Calculations on orthorhombic MgSnAsP (space group I212121) with Boltzmann equation in r²SCAN yield a coherence fraction κ_C/(κ_P + κ_C) at room temperature from r2SCAN BTE calculations of 0.58 %, a ratio of largest to smallest principal lattice thermal conductivity at room temperature from the phonon Boltzmann equation at the r²SCAN level of 1.08, a r2SCAN BTE phonon thermal conductivity κ_ph in the direction of poorest heat conduction at room temperature of 12.85 W/(m K), a r2SCAN Boltzmann-equation mean phonon linewidth relative to frequency at room temperature of 0.79 % and an orientationally averaged κ_lat at room temperature from r2SCAN of 13.4 W/(m K).
Calculations on orthorhombic Sr3Ni7N4 (space group Immm) with DFT-PBEsol (remark: the magnetic order is undecided) yield a magnetization M of 0.09 Bohr magnetons per atom.
With hybrid DFT (HSE06), we obtain for monoclinic Cu2ZrTe2Se (space group C2/m) a V/N of 24.4 Å3/atom.
With DFT (r2SCAN), we obtain for tetragonal Ni12Pt3Al (space group P4/mmm) a mass per unit volume of 11.72 g/cm^3, an energy relative to competing phases of 39 meV per atom, a cohesive energy of 4.94 eV per atom and a density of states at the Fermi energy of 1.12 per eV per atom.
Calculations on BaRhPb (space group C2/m) with r²SCAN+rVV10 yield a magnetization M of 0.00 Bohr magnetons per atom.
Calculations on tetragonal Na2InBi5 (space group I4/mmm) with r²SCAN+rVV10 yield a magnetization M of 0.00 Bohr magnetons per atom.
With DFT (r2SCAN), we obtain for SrPd4Si2 (space group P42/mnm) an incompressibility of 132 GPa.
With r²SCAN+rVV10, we obtain for monoclinic Li2Ba2ThS5 (space group C2/m) a magnetization M of 0.00 Bohr magnetons per atom.
Calculations on tetragonal Li2MgZrO4 (space group I-4m2) with DFT (r2SCAN) yield a mass per unit volume of 4.05 g/cm^3, an energy relative to competing phases of 15 meV per atom and a cohesive energy of 5.69 eV per atom.
With r²SCAN+U, we obtain for tetragonal CrGeSbO6 (space group P42nm) a mass per unit volume of 6.15 g/cm^3 and an energy relative to competing phases of -1 meV per atom.
With DFT (r2SCAN), we obtain for Cu3Au-type Ni3Sn a calculated energy gap of 0.00 eV. When Ni3Sn (P63/mmc) is measured, the band gap is 0 eV (a metal, no gap).
With r²SCAN+U, we obtain for CdFe2O4 spinel ferrite a magnetization M of 0.00 Bohr magnetons per atom.